Calculated properties

crystal	space group	system	method	result	experiment
HfTiN2	Pmmm	S substituting for N (next to 2 Hf and 4 Ti), under +0.5% of biaxial strain in the (100) plane ({110} on the underlying cubic axes), 1 in 16	DFT (PBEsol)	a-axis lattice constant 3.128 Å; lattice parameter b 3.111 Å; cell length c 4.389 Å; average distance from the dopant site to its 6 nearest neighbors 2.405 Å; relative change in mean atomic volume 1.505 %	-
titanium trisulphide (TiS3)	P21/m	point defect N_S (site 2 of 3), site fraction 1/24	r2SCAN+D3(BJ)	a-axis lattice constant 4.997 Å; lattice parameter b 3.372 Å; cell length c 8.784 Å; average distance from the dopant site to its 4 nearest neighbors 2.332 Å; relative change in mean atomic volume -0.354 %	-
In3As2Sb	Pm	point defect Cd_In (site 3 of 6), site fraction 1/12	DFT (PBE)	a-axis lattice constant 7.790 Å; lattice parameter b 4.430 Å; cell length c 11.02 Å; average distance from the dopant site to its 4 nearest neighbors 2.708 Å; relative change in mean atomic volume -0.428 %	-
GST-124 (GeSb2Te4)	R-3m	-	DFT (PBEsol)	a-axis lattice constant 4.245 Å; cell length c 38.82 Å; theoretical density 6.798 g cm⁻³; mean nearest-neighbor separation 2.980 Å; minimum nearest-neighbour distance 2.932 Å	a = 4.252, c = 41.13 Å (21-layer polytype, powder, X-ray diffraction), density 6.467 g/cm³ (stable, layered, calculated from lattice parameters)
metallic silver (Ag)	Fm-3m	-	DFT-LDA	a-axis lattice constant 4.003 Å; theoretical density 11.17 g cm⁻³; mean nearest-neighbor separation 2.831 Å; average distance d_avg from Ag to the 12 nearest atoms 2.831 Å	a = 4.086 Å (fcc), density 10.5 g/cm³ (cubic close-packed)
MgVCrO4	Imma	-	DFT (PBEsol)	a-axis lattice constant 5.809 Å; lattice parameter b 5.962 Å; cell length c 8.290 Å	-
CdZn5O6	Pmm2	point defect In_Zn (site 1 of 3), site fraction 1/10	DFT (PBE)	a-axis lattice constant 3.347 Å; lattice parameter b 10.18 Å; cell length c 4.743 Å; average distance from the dopant site to its 4 nearest neighbors 2.116 Å; relative change in mean atomic volume 3.047 %	-
pyrochlore La2Ti2O7	Fd-3m	Sn substituting for Ti, 1 in 8	r2SCAN meta-GGA	a-axis lattice constant 10.47 Å; average distance from the dopant site to its 6 nearest neighbors 2.073 Å; relative change in mean atomic volume 1.102 %	-